{"formula": "InSbSeTe2", "case": "sheet", "xc": "PBEsol", "remark": "doubtful", "E_vac − E_CBM [eV]": 4.42}
{"formula": "ordered TaAs₀.₅P₀.₅", "sg": "Imm2", "xc": "PBE", "volume [A^3/atom]": 16.8}
{"formula": "La₄CuAlO₈", "sg": "C2/m", "case": "biaxially strained by -2.4% in the (010) plane", "xc": "PBEsol", "unit-cell parameter a [angstrom]": 12.19, "b-axis length [angstrom]": 5.467, "cell parameter along the c axis [angstrom]": 5.468, "calculated density [g/cm3]": 7.057, "⟨dNN⟩ [angstrom]": 2.066, "minimum first-shell distance around Al [angstrom]": 1.826}
{"formula": "WTiS₂Te₂", "sg": "P6̄m2", "xc": "PBE+D3(BJ)", "net magnetic moment μ [Bohr magnetons per atom]": 0.04}
{"formula": "IrO2", "sg": "P42/mnm", "case": "-3% uniaxial strain along [110]", "xc": "rev-vdW-DF2", "density of electronic states g(E) within roughly 0.2 eV on either side of the Fermi level [states/eV per atom]": 0.473}
{"formula": "ordered Ga₀.₅Al₀.₅As", "sg": "P3m1", "case": "biaxially strained by +1% in the (0001) plane", "xc": "PBEsol", "remark": "without LO-TO splitting", "highest optical phonon frequency at Γ [cm⁻¹]": 350}
{"formula": "rock-salt LaSb", "sg": "Fm-3m", "experimental value": "volume 34.35 Å³/atom (diffraction)", "xc": "PBEsol", "volume [A^3/atom]": 33.6}
{"formula": "InGaAsSb", "sg": "R3m", "case": "+3% biaxial strain in the (10-10) plane", "xc": "r2SCAN", "DOS at the Fermi level [states/eV per atom]": 0.066, "total energy per atom referenced to zero strain [meV atom⁻¹]": 15.64, "mean biaxial stress (tension positive) [GPa]": 2.784}
{"formula": "B2 NiAl", "sg": "Pm3̄m", "xc": "PBE", "density of electronic states g(E) within roughly 0.2 eV on either side of the Fermi level [states/eV per atom]": 0.420, "average band velocity magnitude at EF [10⁵ m/s]": 6.998}
{"formula": "wurtzite SnC", "case": "(0001) in-plane biaxial strain of +1.5%, no out-of-plane cell relaxation", "xc": "PBE0@PBE", "calculated electronic band gap [eV]": 1.98}
{"formula": "Fe₄RhCo₃", "sg": "P4/mmm", "case": "under 9 GPa", "xc": "optB86b-vdW", "net magnetic moment μ [Bohr magnetons per atom]": 2.13}
{"formula": "CsRbO", "sg": "F4̄3m", "case": "biaxially strained by -1.5% in the (001) plane", "xc": "PBE", "remark": "doubtful", "hole eff. mass (directional harmonic avg.) [m₀]": 2.261}
{"formula": "MgZn₂S₂Se", "sg": "Imm2", "xc": "PET-MAD-S 1.6 (machine-learned potential)", "volume [A^3/atom]": 21.6}
{"formula": "PdNiGeSi", "sg": "Pmc2₁", "case": "under uniaxial strain of +1.2% in the [100] direction", "xc": "PBE", "density of electronic states g(E) within roughly 0.2 eV on either side of the Fermi level [states/eV per atom]": 0.244}
{"formula": "La₂NiSiS₆", "sg": "P4/mmm", "xc": "PBEsol", "unit-cell parameter a [angstrom]": 4.531, "cell parameter along the c axis [angstrom]": 9.031, "calculated density [g/cm3]": 4.988, "⟨dNN⟩ [angstrom]": 2.430}
{"formula": "Cd2HgZnTe4", "sg": "P3m1", "xc": "Stillinger-Weber (force field)", "Voigt–Reuss–Hill shear modulus [GPa]": 18.57, "Hill-averaged Young's modulus [GPa]": 49.06, "c11 [GPa]": 75.14, "c12 [GPa]": 34.79, "c13 [GPa]": 30.14, "c33 [GPa]": 71.33}
{"formula": "filled skutterudite SrFe₄Sb₁₂", "xc": "PBE", "maximum atom-resolved spin moment [μB]": 0.600}
{"formula": "Pt₂OTe", "case": "two-dimensional (2D) nanosheet", "xc": "LDA", "remark": "without LO-TO splitting", "highest optical phonon frequency at Γ [cm⁻¹]": 370}
{"formula": "Ag4SbAs", "sg": "P4mm", "xc": "PBEsol", "density of electronic states g(E) within roughly 0.2 eV on either side of the Fermi level [states/eV per atom]": 0.422}
{"formula": "tetragonal rutile SnO₂", "case": "under uniaxial strain of +1.6% in the [001] direction", "experimental value": "unstrained SnO2 (rutile, P42/mnm): highest zone-centre phonon 779.5 cm⁻¹ (powder, 80 K, Raman spectroscopy)", "xc": "MACE-MPA-0 (machine-learned potential)", "remark": "without LO-TO splitting", "highest optical phonon frequency at Γ [cm⁻¹]": 705}
{"formula": "Pb₃SeTe₂", "sg": "P6̄m2", "xc": "PET-OMat-S (machine-learned potential)", "ΔHf [eV/atom]": -0.42}
{"formula": "Mn₂FeTe₃", "sg": "R3̄c", "case": "biaxially strained by +1.5% in the (0001) plane", "xc": "PET-OMat-S (machine-learned potential)", "volume [A^3/atom]": 22.1}
{"formula": "h-BN-type MgO", "experimental value": "MgO (Fm-3m): refractive index 1.74 (at 589 nm); MgO (rocksalt, Fm-3m): electronic permittivity 2.94", "xc": "PBEsol", "wavenumber of the lowest-lying optical phonon at the Brillouin zone centre (negative if imaginary) [cm⁻¹]": 288.3, "relative permittivity εr (electronic contribution, averaged over directions)": 3.054, "long-wavelength index of refraction (isotropic average)": 1.748, "birefringence n∥ − n⊥ relative to the optic axis": 0.009}
{"formula": "Li₄MgPbO₄", "sg": "C2/m", "xc": "PBEsol", "average Pb-site bond length (4 nearest neighbors) [angstrom]": 2.351}